Calculated properties

Ba2HgMoO6 (Fm-3m) by PBEsol (remark: doubtful) => directionally averaged hole effective mass (harmonic mean) 0.558 m0
ordered Sr2Zn0.5Cd0.5Sn2OS6 (P-4), in the unit cell of Sr4ZnCdGe4O2S12 by HSE06 (remark: doubtful) => directionally averaged hole effective mass (harmonic mean) 0.632 m0
wurtzite InP (P63mc) by r2SCAN+D3(BJ) => directionally averaged hole effective mass (harmonic mean) 0.208 m0 [expt.: InP (P63mc): hole mass 0.25 m_e (nanostructure, in the basal plane, magneto-photoluminescence up to 29 T)]
YSc3In2N6 (Amm2), (001) in-plane biaxial strain of -3.6%, no out-of-plane cell relaxation by r2SCAN (remark: doubtful: two programs disagree under PBEsol) => directionally averaged hole effective mass (harmonic mean) 0.687 m0
Mg2LaZnAs3 (P63/mmc) by r2SCAN => directionally averaged hole effective mass (harmonic mean) 0.207 m0
Au2SiSe3 (Cmc21) by r2SCAN => directionally averaged hole effective mass (harmonic mean) 0.786 m0, median optical transition energy E_med 5.020 eV
InAl4P4Sb (R3m), +3% biaxial strain in the (0001) plane, other dimensions held by SCAN => directionally averaged hole effective mass (harmonic mean) 0.279 m0
LiCdCl3 (C2/m) by optB88-vdW (remark: doubtful) => directionally averaged hole effective mass (harmonic mean) 1.447 m0
Sr2Ta2O7 (Cmc21), -0.75% uniaxial strain along [010] by PBEsol (remark: doubtful) => directionally averaged hole effective mass (harmonic mean) 1.874 m0
Zr3Si5C8 (P3m1) by PBEsol => directionally averaged hole effective mass (harmonic mean) 0.335 m0
Ag2UO4 (I4/mmm) by revTPSS => directionally averaged hole effective mass (harmonic mean) 1.183 m0
C6H4F4Br2P2 (P-1) by rVV10 => directionally averaged hole effective mass (harmonic mean) 1.987 m0, polycrystalline shear modulus in the Voigt-Reuss-Hill approximation 4.88 GPa, Young's modulus (Voigt–Reuss–Hill average) 12.81 GPa, Poisson's ratio (Voigt–Reuss–Hill average) 0.311
C7H6FN3O4S2 (P1), +2.4% biaxial strain in the (001) plane by HSE06+D3 (remark: doubtful) => directionally averaged hole effective mass (harmonic mean) 7.511 m0
P3Cl14Br (I4/m), -3% uniaxial strain along [110], other dimensions held by r2SCAN (remark: doubtful) => directionally averaged hole effective mass (harmonic mean) 4.465 m0
lead metatantalate (Pmma) by r2SCAN => directionally averaged hole effective mass (harmonic mean) 1.441 m0
Rb3NbO4 (I-42m), +4.5% biaxial strain in the (100) plane by SCAN (remark: doubtful) => directionally averaged hole effective mass (harmonic mean) 4.351 m0